compound; symmetry; case; functional; remark; result; experiment
In2ZnSiN4; I-42m; -; PBE0; -; computed E_g^dir 3.040 eV; -
CrBaF6; R-3m; at 8 GPa; GGA-PBEsol; -; atomic volume 12.4 A^3/atom; CrBaF6 (R-3m) at ambient pressure: volume = 13.83 Å³/atom (diffraction)
ZrSc2Mg; P4/mmm; -; SOGGA; -; "DOS near E_F (about ±0.2 eV) 1.128 states/eV per atom; mean Fermi speed 2.256 10⁵ m/s"; -
WReS3Se; P3m1; -; r2SCAN+rVV10; doubtful: it includes the strain energy of another functional's geometry; formation energy -0.61 eV atom⁻¹; -
Pb2SeTe; R-3m; +3% biaxial strain in the (0001) plane, other dimensions held; GFN1-xTB (tight binding); -; "elastic strain energy 30.62 meV atom⁻¹; mean in-plane stress σ_∥ (positive = tensile) 5.513 GPa"; -
Al3InS4Se2; Cm; -; DFT-LDA; -; atomic volume 24.4 A^3/atom; -
PtTa4; C2/m; -; r2SCAN meta-GGA; -; "theoretical density 17.67 g/cc; avg. NN distance r_NN 2.762 Å; lattice parameter along the a axis 13.29 Å; cell parameter along the b axis 4.690 Å; unit cell dimension c 2.791 Å; β (conventional cell) 97.07 deg"; -
CdMg4Te5; R3m; -; GGA-PBEsol; -; "m_h* (harmonic average over directions) 0.361 m_0; isotropic shear modulus μ (Hill approximation) 12.09 GPa; modulus of elasticity (Hill average) 32.74 GPa; C11 57.26 GPa; C12 29.56 GPa"; -
InP; -; -; HSEsol; -; computed E_g^dir 1.257 eV; band gap = 1.35 eV (300 K)
Ge2Si3C3; P3m1; +3% shear strain between [11-20] and [1-100]; HSE06 hybrid DFT; without LO-TO splitting; highest Γ-point phonon frequency 832 cm-1; -
AcNaSbH; P-6m2; -; DSH+SOC; -; computed E_g^dir 1.248 eV; -
Na3KN4Cl2; Cm; -; r2SCAN meta-GGA; -; "theoretical density 2.125 g/cc; avg. NN distance r_NN 2.020 Å; lattice parameter along the a axis 13.84 Å; cell parameter along the b axis 3.855 Å; unit cell dimension c 6.916 Å; β (conventional cell) 95.17 deg"; -
Al3IrRu4Ti2; P4mm; -; PET-OMat-S (machine-learned potential); -; formation energy -0.79 eV atom⁻¹; -
SnIn2SrO6; R3; -; DFT-LDA; -; atomic volume 13.3 A^3/atom; -
PtCo2Ti; P4/mmm; -0.75% biaxial strain in the (001) plane; SevenNet-l3i5 (machine-learned potential); -; atomic volume 13.0 A^3/atom; -
LaNa2Ba; P4/mmm; -; GGA-PBEsol; -; "theoretical density 3.357 g/cc; avg. NN distance r_NN 3.619 Å; lattice parameter along the a axis 3.619 Å; unit cell dimension c 12.17 Å; average Na-site bond length (13 nearest neighbors) 3.954 Å"; -
AgPdHfSi2; I-4m2; -; WC; -; computed band gap E_g 0.00 eV; -
Sn4Ge7C; P3m1; -; r2SCAN meta-GGA; -; DOS near E_F (about ±0.4 eV) 0.192 states/eV per atom; -
Al4GaPAs4; Imm2; -; optB86b-vdW; -; atomic volume 22.7 A^3/atom; -
RuLiF6; P312; +2.4% biaxial strain in the (0001) plane, other dimensions held; DD-RSH-CAM; -; magnetic moment per atom 0.38 μB per atom; -
SrTiO3; R-3c; -; HSE06 hybrid DFT; -; atomic volume 11.8 A^3/atom; SrTiO3 (Pm-3m): volume = 11.91 Å³/atom (diffraction)
Au3TeSe3Br; R3m; -; r2SCAN meta-GGA; -; electron band mass 0.47 m_0; -
PtCa2O4; Pbam; -; r2SCAN meta-GGA; -; formation energy -2.21 eV atom⁻¹; -
Hg3La2Sr; P4/mmm; +4.5% shear strain between [100] and [001]; GGA-PBEsol; without LO-TO splitting; highest Γ-point phonon frequency 110 cm-1; -